Computed values

SnGe (F-43m), at 1.5 gigapascals | DFT-LDA | density of states at the Fermi level: 0.025 states/eV per atom
Y$_{2}$InGaO$_{6}$ (P-6m2), in the Sc$_{2}$InGaO$_{6}$ lattice | DFT (PBE) (remark: without LO-TO splitting) | highest zone-center phonon frequency: 710 cm⁻¹
MnCoSn$_{2}$ (P2/m) | r2SCAN meta-GGA | net magnetic moment: 1.0 μB per atom
FeCoPtNi (Pmmm), (010)-plane biaxial strain: -0.8% | PET-OMat-S (machine-learned potential) | energy relative to the unstrained cell: 1.159 meV/atom | mean in-plane stress, positive in tension: -1.905 GPa
WMoSeSTe$_{2}$ (P3m1) | DFT-LDA | hole mass (harmonic mean over directions): 1.107 m_e
In2O3 (P3121), +1% biaxial strain in the (11-20) plane | r2SCAN meta-GGA | strain normal to the (11-20) plane: -0.920 %
WSSe (P-3m1) | PET-OMAD-S+D3(BJ) (machine-learned potential) | shear modulus (Hill average): 47.47 GPa | Young's modulus (Hill average): 118.9 GPa | elastic constant C11: 245.0 GPa | elastic constant C12: 64.70 GPa | elastic constant C13: 28.83 GPa | elastic constant C33: 87.42 GPa
Hf$_{2}$Mo$_{2}$CN (Cmmm) | DFT (PBEsol) | volume: 14 Å³ per atom
TiVZn6 (P4/mmm) | PET-MAD-S 1.6 (machine-learned potential) | elastic constant C44: 80.49 GPa
B2 CsBr | SevenNet-0 (machine-learned potential) | shear modulus (Hill average): 6.09 GPa | Young's modulus (Hill average): 15.68 GPa | elastic constant C11: 26.45 GPa | elastic constant C12: 5.17 GPa | elastic constant C44: 4.12 GPa | Poisson's ratio (Hill average): 0.287 [observed: shear modulus 8.9 GPa (CsCl type, single crystal, 286 K, Hill average of single-crystal constants, ultrasonic pulse), Young's modulus 23 GPa (cubic, 293 K, polycrystalline average calculated from single-crystal elastic data), C11 31 GPa (single crystal, 293 K, ultrasonic), C12 10.35 GPa (single crystal, 4.2 K), C44 7.5 GPa (CsCl type, single crystal, 298 K), Poisson's ratio 0.27]
ScInO$_{2}$Se (P2/m) | DFT (PBEsol) | formation energy: -1.7 eV per atom
CdI2-type CoBr$_{2}$ | vdW-DF2 | largest spin moment on one atom: 2.503 μB [observed: ordered moment 2.8 μB (hexagonal, for Co, neutron diffraction)]